First-principles data

Q: What does DFT (LDA) give for Sc₃IrGa₅ (P6̄2m)?
A: The enthalpy of formation is -0.80 eV atom⁻¹.

Q: What does DFT-PBEsol give for BeHg₄S₄Se (R3m) (remark: doubtful: differences from other cells or methods may come from unequal k-meshes, smearings or other settings)?
A: The lowest q = 0 optical phonon frequency ν_opt (minus sign if imaginary) is 15.87 1/cm.

Task: estimate the GFN1-xTB (tight binding) result for Ge₂Si₃C₃ (P3m1).
Answer: computed bandgap energy 0.00 eV

Q: What does mBEEF give for MgLa₂SiO₆ (I4/m) (+2.4% isotropic strain within the (001) plane)?
A: The elastic strain energy is 11.43 meV per atom and the average in-plane stress (tensile positive) is 6.908 GPa.

When CuSbS2 (chalcostibite, Pnma) is measured, the highest zone-centre phonon is 335 cm⁻¹ (film, Raman).
Task: estimate the DFT-PBEsol result for chalcostibite CuSbS₂ (Pnma) (+1.2% axial strain in the [100] direction) (remark: without LO-TO splitting).
Answer: ω_max(Γ) 341 1/cm

Q: What does LDA (VWN) give for AuCu3Zn4 (P4/mmm)?
A: The D(E) averaged from about 0.2 eV below to about 0.2 eV above EF is 0.253 states/eV per atom.

Q: What does DFT (LDA) give for Sc3Pd2Ni (P4/mmm) (-2% uniaxial strain along [110])?
A: The volume per atom is 16.1 Å3/atom.

Q: What does HISS+SOC give for As5P3 (P3m1) (+3% uniaxial strain along [11-20], other dimensions held)?
A: The D(E) averaged from about 0.2 eV below to about 0.2 eV above EF is 0.048 states/eV per atom.

Task: estimate the vdW-DF3-opt1 result for O (Cmcm) (remark: without LO-TO splitting).
Answer: ω_max(Γ) 1534 1/cm

Q: What does HSE06+D3(BJ) give for TaMoCSe₂ (P3m1)?
A: The volume per atom is 15.6 Å3/atom.

Task: estimate the MS-PBEl result for BaSrTe₂O₈ (R3̄) (remark: doubtful).
Answer: hole effective mass (harmonic mean over directions) 3.703 mₑ

Q: What does HISS+SOC give for In₂GaAs₂Sb (P3̄m1) ([0001]–[11̄00] shear strain: +3.38%)?
A: The computed bandgap energy is 0.00 eV.